DFT results

PET-OMat-S (machine-learned potential) predicts that V3Ru4Zn (space group R-3m) (remark: without LO-TO splitting) has a highest Γ-point phonon frequency of 244 cm⁻¹.
PBEsol predicts that Ni2GeSi (space group Pmc21) (remark: without LO-TO splitting) has a highest Γ-point phonon frequency of 382 cm⁻¹.
PBEsol predicts that WMo2AlN4 (space group P3m1) (remark: without LO-TO splitting) has a highest Γ-point phonon frequency of 780 cm⁻¹.
MACE-MPA-0 (machine-learned potential) predicts that BaCoNiP2 (space group I-4m2) (remark: without LO-TO splitting) has a highest Γ-point phonon frequency of 321 cm⁻¹.
PET-OMat-S (machine-learned potential) gives In2Ga2STe5 (space group Cm) (remark: without LO-TO splitting) a highest Γ-point phonon frequency of 267 cm⁻¹.
PET-OMAD-S (machine-learned potential) predicts that MgCu2In (space group P63/mmc) (remark: without LO-TO splitting) has a highest Γ-point phonon frequency of 264 cm⁻¹.
PET-OMat-S (machine-learned potential) predicts that YScCr2O8 (space group I-4m2) (remark: without LO-TO splitting) has a highest Γ-point phonon frequency of 863 cm⁻¹.
EAM (force field) predicts that Pd3AgCu2 (space group P-3m1) (remark: without LO-TO splitting) has a highest Γ-point phonon frequency of 234 cm⁻¹.
EAM (force field) predicts that Ta5Mo4Ni (space group P4/mmm) (remark: without LO-TO splitting) has a highest Γ-point phonon frequency of 212 cm⁻¹.
PBEsol gives BaSrSi (space group Pnma) (remark: without LO-TO splitting) a highest Γ-point phonon frequency of 219 cm⁻¹.
EAM (force field) gives Co2PdNi (space group P-6m2) (remark: without LO-TO splitting) a highest Γ-point phonon frequency of 298 cm⁻¹.
PET-MAD-S 1.6 (machine-learned potential) predicts that Pb3Sn2S3Se2 (space group I4mm) (remark: without LO-TO splitting) has a highest Γ-point phonon frequency of 223 cm⁻¹.
PBEsol gives Zn3SeTe2 (space group Cc) (remark: without LO-TO splitting) a highest Γ-point phonon frequency of 210 cm⁻¹.
MACE-MPA-0 (machine-learned potential) predicts that bismuth niobate (space group C2/c) (remark: without LO-TO splitting) has a highest Γ-point phonon frequency of 713 cm⁻¹. Experiment gives BiNbO4 (Pnna) a highest zone-centre phonon of 894 cm⁻¹ (powder, Raman scattering at room temperature).
EAM (force field) gives Au2Ag3Cu2 (space group Cmmm) (remark: without LO-TO splitting) a highest Γ-point phonon frequency of 241 cm⁻¹.
PBEsol predicts that Hf2Mo3Ge4 (space group P2_1/c) (remark: without LO-TO splitting) has a highest Γ-point phonon frequency of 309 cm⁻¹.
PET-OMat-S (machine-learned potential) gives CaSn2Te3 (space group Immm) (remark: without LO-TO splitting) a highest Γ-point phonon frequency of 155 cm⁻¹.
PET-MAD-S 1.6 (machine-learned potential) predicts that TiRh6Al5 (space group Cmmm) (remark: without LO-TO splitting) has a highest Γ-point phonon frequency of 391 cm⁻¹.
PBEsol predicts that Co2AuCu3Sn6 (space group P312) (remark: without LO-TO splitting) has a highest Γ-point phonon frequency of 268 cm⁻¹.
PET-MAD-S 1.6 (machine-learned potential) predicts that Y4N2STe2 (space group C2/m) (remark: without LO-TO splitting) has a highest Γ-point phonon frequency of 638 cm⁻¹.
PET-OMat-S (machine-learned potential) gives Ni8Al (space group I4/mmm) (remark: without LO-TO splitting) a highest Γ-point phonon frequency of 335 cm⁻¹.
PET-OMat-S (machine-learned potential) predicts that BaAgVTe3 (space group P2_1/m) (remark: without LO-TO splitting) has a highest Γ-point phonon frequency of 192 cm⁻¹.
MACE-MPA-0 (machine-learned potential) gives Ru4NiAl5 (space group P4/mmm) (remark: without LO-TO splitting) a highest Γ-point phonon frequency of 338 cm⁻¹.
PET-OMAD-S (machine-learned potential) gives CaIrSn3 (space group I4mm) (remark: without LO-TO splitting) a highest Γ-point phonon frequency of 216 cm⁻¹.
PBEsol gives RuIr2Co2 (space group R-3m) (remark: without LO-TO splitting) a highest Γ-point phonon frequency of 266 cm⁻¹.
MACE-MPA-0 (machine-learned potential) gives MgCdZn4O6 (space group C2/m) (remark: without LO-TO splitting) a highest Γ-point phonon frequency of 517 cm⁻¹.
r2SCAN gives TiMnGaC (space group P6_3mc) (remark: doubtful; without LO-TO splitting) a highest Γ-point phonon frequency of 637 cm⁻¹.
PET-OMAD-S (machine-learned potential) gives Hf4CuZn3 (space group P4/mmm) (remark: without LO-TO splitting) a highest Γ-point phonon frequency of 173 cm⁻¹.
MACE-MPA-0 (machine-learned potential) predicts that Ta2MoSi2 (space group P4/mbm) (remark: without LO-TO splitting) has a highest Γ-point phonon frequency of 433 cm⁻¹.
PBEsol predicts that CsVCl6 (space group F-43m) (remark: without LO-TO splitting) has a highest Γ-point phonon frequency of 340 cm⁻¹.
rev-vdW-DF2 gives BaCaPb (space group P4/nmm) (remark: without LO-TO splitting) a highest Γ-point phonon frequency of 178 cm⁻¹.
SevenNet-0+D3(BJ) (machine-learned potential) predicts that AsNbO4 (space group P-1) (remark: without LO-TO splitting) has a highest Γ-point phonon frequency of 770 cm⁻¹.